First-principles data

## Co2Fe39WSi12As4 (space group Cmm2)
r²SCAN results
compression modulus: 153 GPa

## Hf8NiC4S8 (space group P3m1)
GGA-PBEsol results
compression modulus: 85 GPa

## DyRuSi (space group Pnma)
r²SCAN results
compression modulus: 141 GPa

## SrMgZn3Se5 (space group P213)
r2SCAN+rVV10 results
compression modulus: 49 GPa

## Zr5Ge4 (space group P63/mcm)
LDA results
compression modulus: 141 GPa

## Cu2Hf4NaSi4As2Se2Cl (space group I4/mmm)
r2SCAN+rVV10 results
compression modulus: 76 GPa

## IrMgAc3 (space group R3m)
r2SCAN+rVV10 results
compression modulus: 45 GPa

## YbSiN2 (space group I-42d)
r²SCAN results
compression modulus: 153 GPa

## Ti3Ru4Si (space group Im-3m)
r²SCAN results
compression modulus: 246 GPa

## La2CoVO6 (space group P21/c)
r²SCAN results
compression modulus: 158 GPa

## TiHf2KN4 (space group Pm)
r²SCAN results
compression modulus: 157 GPa

## CoTe3 (space group P21/c)
r2SCAN+rVV10 results
compression modulus: 59 GPa

## CsMg6BF16 (space group C2/m)
r²SCAN results
compression modulus: 43 GPa

## Sn2HfO6 (space group P42/mnm)
r²SCAN results
compression modulus: 214 GPa

## HoB4 (space group P4/mbm)
r²SCAN results
compression modulus: 188 GPa
experiment: bulk modulus 177.7 GPa (powder, 295 K, diamond-cell XRD to 10 GPa)

## Cu3CaO4 (space group Pm-3n)
r²SCAN results
compression modulus: 168 GPa

## KTi18Ga6C9O6 (space group P-31m)
r²SCAN results
compression modulus: 107 GPa

## ThY4N5 (space group R-3m)
r²SCAN results
compression modulus: 168 GPa

## Co2Lu2I (space group P63/mmc)
r²SCAN results
compression modulus: 61 GPa

## Ti2CaO5 (space group Pnma)
r²SCAN results
compression modulus: 99 GPa

## CrNi16Si7O32 (space group P-43m)
r2SCAN+U results
compression modulus: 222 GPa

## RuAl2 (space group P6222)
r²SCAN results
compression modulus: 184 GPa

## Bi17Se2 (space group R-3m)
r2SCAN+rVV10 results
compression modulus: 36 GPa

## Al6O (space group P3m1)
r2SCAN+rVV10 results
compression modulus: 105 GPa

## W6GdLa3O23S (space group P1)
r²SCAN results
compression modulus: 59 GPa

## CaGeN2 (space group I-42d)
r²SCAN results
compression modulus: 126 GPa

## Fe2C (space group Pnnm)
r²SCAN results
compression modulus: 238 GPa

## Zr2CaO2 (space group R-3m)
r²SCAN results
compression modulus: 152 GPa

## TaHf4Sc3N8 (space group R-3m)
r²SCAN results
compression modulus: 261 GPa

## Na8GdGa4AlGe6O24B2H8 (space group P-4)
r²SCAN results
compression modulus: 47 GPa

## Ga3ZnIrRu3 (space group R-3m)
r²SCAN results
compression modulus: 227 GPa

## Ni3PdPt6B (space group Cmcm)
r²SCAN results
compression modulus: 215 GPa